DFT results

tin dioxide (C2221, #20)
functional: DFT (PBE)
remark: without LO-TO splitting
highest zone-center phonon frequency: 878 cm⁻¹
measured: SnO2 (rutile, P42/mnm): highest zone-centre phonon 779.2 cm⁻¹ (powder, Raman)